Simulation summary

## BaB2HfO6 (R-3, No. 148)
DSH results
calculated smallest direct gap: 8.712 eV

## Ca3SiO (Imma, No. 74)
r2SCAN+rVV10 results
remark: doubtful: it includes the strain energy of another functional's geometry
formation energy: -1.7 eV per atom

## TaWAl2 (Pm, No. 6)
r2SCAN meta-GGA results
remark: without LO-TO splitting
highest zone-center phonon frequency: 374 cm⁻¹

## HfFe5 (F-43m, No. 216)
HSE06 hybrid DFT results
lowest optical phonon at the zone centre (negative if imaginary): 155.9 cm⁻¹

## Ti4PdAu (Cmmm, No. 65)
EAM (force field) results
remark: doubtful: it relaxed to a cell whose proportions differ from the given one's by over 8%
lowest optical phonon at the zone centre (negative if imaginary): 102.0 cm⁻¹

## Co3Si (P6_3/mmc, No. 194), uniaxial strain ∥ [0001]: -1.2%
HSE06 hybrid DFT results
lowest optical phonon at the zone centre (negative if imaginary): -37.01 cm⁻¹

## W2B (I4/mcm, No. 140)
DFT (PBEsol) results
density of states within about 0.2 eV of the Fermi level: 0.578 states/eV per atom

## VNiSi (Imma, No. 74)
SCAN results
calculated band gap: 0.0 eV

## WP2 (C2/m, No. 12), under +1.8% shear between [100] and [010]
LAK results
calculated band gap: 0.0 eV
experiment: unstrained WP2 (Cmc21): band gap = 0 eV (a metal, no gap)

## Ni2B (I4/mcm, No. 140), under an applied pressure of 8 GPa
PBEsol+DMFT results
largest lasting moment of a d shell in the paramagnet: 0.076 μB
largest instantaneous moment of a d shell: 1.036 μB
mass enhancement of the quasiparticles: 1.342

## Na2ZrO3 (C2/c, No. 15)
r2SCAN+D3(BJ) results
formation energy: -2.8 eV per atom
experiment: formation enthalpy = -1686 kJ/mol (powder, 298.15 K, hydrofluoric-acid solution calorimetry)

## PSeCl (P3m1, No. 156)
HSE06+D3 results
remark: without LO-TO splitting
highest zone-center phonon frequency: 410 cm⁻¹

## wurtzite GaP
HSE06 hybrid DFT results
calculated smallest direct gap: 2.200 eV
experiment: GaP (P63mc): band gap = 2.19 eV (nanostructure, film, 10 K, photoluminescence excitation)

## ZnPt2In (Pmm2, No. 25), (010)-plane biaxial strain: +0.5%
MACE-MPA-0 (machine-learned potential) results
remark: without LO-TO splitting
highest zone-center phonon frequency: 178 cm⁻¹

## BaSrInRh3O8 (R3m, No. 160)
DFT (PBEsol) results
remark: doubtful: the cell and its end members may not have kept one structure
energy of mixing from Sr2InRh3O8 and Ba2InRh3O8 in the R3m structure: 9.873 meV/atom

## TiPdPt (P6_3/mmc, No. 194)
DFT-LDA results
volume: 15 Å³ per atom